Simulation summary

When TiMoC2 (P3m1, no. 156) is calculated with PBEsol, the theoretical density is 6.042 g/cc, the average nearest-neighbor distance ⟨d_NN⟩ is 2.040 Å, the lattice constant a is 3.530 Å, the unit cell dimension c is 8.548 Å and the avg. NN distance at the Ti site (4 neighbors) is 2.060 Å. We ran r2SCAN on Ga2YN3 (C2/c, no. 15) (on the lattice of YSc2N3) and found that its harmonic mean of the directional hole effective masses is 0.790 m_0. We ran LDA on NbTaN2 (P-6m2, no. 187) (+4.5% uniaxial strain along [11-20]) and found that its electronic DOS in a window of about ±0.2 eV centered on the Fermi energy is 0.083 states/eV per atom, its E_strain is 33.36 meV/atom and its uniaxial stress σ (positive in tension) is 22.39 GPa. When a sheet of ZrSnSe4 (on the lattice of ZrTiSe4) is calculated with PBE, the workfunction is 5.62 eV. We ran GFN1-xTB (tight binding) on B20 CoSi (P213, no. 198) (+3.6% biaxial strain in the (001) plane) and found that its V/N is 12.0 Å^3/atom. We ran PBE+D3(BJ) on Bi2O2ICl (Pmn21, no. 31) and found that its calculated min. direct gap is 2.126 eV. We ran r2SCAN on Rh2YSi2 (I4/mmm, no. 139) and found that its electronic DOS in a window of about ±0.2 eV centered on the Fermi energy is 0.411 states/eV per atom. When PtTi3Si4 (Pm, no. 6) is calculated with LDA (remark: doubtful: it includes the strain energy of another functional's geometry), the formation energy is -0.68 eV/atom. When AlBSb2 (R3m, no. 160) is calculated with LDA, the V/N is 22.8 Å^3/atom. When Ge3CO8 (C2) is calculated with PBEsol, the m_e* is 0.49 m_0. When SnSi5 (P3m1, no. 156) (+0.5% biaxial strain in the (0001) plane) is calculated with PBE, the lattice constant a is 4.022 Å, the unit cell dimension c is 9.828 Å, the theoretical density is 3.125 g/cc, the average nearest-neighbor distance ⟨d_NN⟩ is 2.404 Å, the shortest center-to-vertex distance in the Sn coordination polyhedron is 2.533 Å and the longest Sn–X distance (X = first-shell neighbor) is 2.620 Å. When cubic TiS2 (Fd-3m, no. 227) is calculated with SevenNet-0 (machine-learned potential), the V/N is 19.7 Å^3/atom. As measured, TiS2 (C2/m) has a volume of 39.12 Å³/atom (diffraction). We ran PBE on NbKO3 (P4mm, no. 99) (remark: doubtful: it includes the strain energy of another functional's geometry) and found that its ΔE relative to Amm2 is 2.07 meV/atom. When scheelite-type CrYO4 (+1% biaxial strain in the (001) plane) is calculated with PW91, the electronic DOS in a window of about ±0.4 eV centered on the Fermi energy is 0.354 states/eV per atom, the spin polarization near the Fermi level is 94.22 % and the largest atomic spin magnetic moment is 0.913 Bohr magnetons. When GaCuCl4 (P2/m, no. 10) is calculated with PET-OMAD-S+D3(BJ) (machine-learned potential), the formation energy is -0.89 eV/atom. We ran LDA on ZnO (F-43m, no. 216) (-4.5% biaxial strain in the (110) plane, other dimensions held) and found that its calculated min. direct gap is 1.069 eV. When unstrained ZnO (zinc blende, F-43m) is measured, the band gap is 3.27 eV. When CoRu (P3m1, no. 156) is calculated with PBEsol, the magnetic moment is 0.52 Bohr magnetons per atom. We ran RPBE on TiScLa2O6 (P4/mmm, no. 123) (at 2 GPa) and found that its electronic DOS in a window of about ±0.2 eV centered on the Fermi energy is 0.389 states/eV per atom and its spin polarization near the Fermi level is 38.26 %. When NbTi2N3 (I4/mmm, no. 139) (+2.4% biaxial strain in the (001) plane) is calculated with PBEsol, the lattice constant a is 3.096 Å, the unit cell dimension c is 12.67 Å, the theoretical density is 6.309 g/cc, the average nearest-neighbor distance ⟨d_NN⟩ is 2.081 Å, the shortest center-to-vertex distance in the Nb coordination polyhedron is 2.149 Å and the longest Nb–X distance (X = first-shell neighbor) is 2.189 Å. We ran PET-OMat-S (machine-learned potential) on Cu3Pt2 (R-3m, no. 166) (+1% biaxial strain in the (11-20) plane) and found that its V/N is 13.8 Å^3/atom. We ran r2SCAN on B2 CoFe (Pm-3m, no. 221) and found that its theoretical density is 8.341 g/cc, its average nearest-neighbor distance ⟨d_NN⟩ is 2.458 Å, its lattice constant a is 2.838 Å and its avg. NN distance at the Co site (8 neighbors) is 2.458 Å. Experiment gives it a density of 8.23 g/cm³ (wairauite, calculated from X-ray cell) and a = 2.857 Å (CsCl type). We ran PBE on GaAlO3 (R32) (-3.6% biaxial strain in the (10-10) plane) and found that its unit cell dimension c is 12.89 Å, its theoretical density is 5.336 g/cc, its average nearest-neighbor distance ⟨d_NN⟩ is 1.868 Å, its shortest center-to-vertex distance in the Ga coordination polyhedron is 1.884 Å, its longest Ga–X distance (X = first-shell neighbor) is 2.156 Å and its out-of-plane strain normal to (10-10) is 2.865 %. We ran PBE on MnVZr (Imma, no. 74) and found that its theoretical density is 7.075 g/cc, its average nearest-neighbor distance ⟨d_NN⟩ is 2.655 Å, its lattice constant a is 5.061 Å, its lattice parameter b is 5.182 Å, its unit cell dimension c is 7.056 Å and its avg. NN distance at the V site (12 neighbors) is 2.759 Å. When NbVBa2O6 (P4/mmm, no. 123) (+1.5% uniaxial strain along [001]) is calculated with PBEsol, the electronic DOS in a window of about ±0.2 eV centered on the Fermi energy is 0.281 states/eV per atom, the spin polarization near the Fermi level is 37.81 %, the E_strain is 2.007 meV/atom and the uniaxial stress σ (positive in tension) is 3.496 GPa. When NaIn3 (Pm-3m) (on the lattice of NaPb3) is calculated with PBEsol (remark: doubtful), the Fermi velocity averaged over the Fermi surface is 10.02 10⁵ m/s. When W3TaS8 (Pmm2, no. 25) is calculated with GFN1-xTB (tight binding) (remark: without LO-TO splitting), the highest-frequency Γ mode without LO–TO splitting is 446 cm⁻¹. We ran MEAM (force field) on Pd3Ni5 (I4/mmm, no. 139) and found that its second-order elastic constant C44 is 100.0 GPa. We ran PET-OMAD-S (machine-learned potential) on Sn3Ge3N8 (C2, no. 5) and found that its V/N is 13.0 Å^3/atom. When hexagonal BN (-1.5% uniaxial strain along [1-100]) is calculated with rev-vdW-DF2, the avg. transverse strain ε_T is 0.137 %. We ran LDA on B2 PdCa and found that its V/N is 19.9 Å^3/atom. We ran PBEsol on LiZnAlF6 (P312) and found that its harmonic mean of the directional hole effective masses is 1.950 m_0, its polycrystalline shear modulus in the Voigt-Reuss-Hill approximation is 47.51 GPa, its E_Hill is 122.4 GPa, its second-order elastic constant C11 is 160.5 GPa and its second-order elastic constant C13 is 67.67 GPa. When TiZrN2 (P-6m2, no. 187) (started as P-6m2) is calculated with SCAN, the electronic DOS in a window of about ±0.2 eV centered on the Fermi energy is 0.277 states/eV per atom.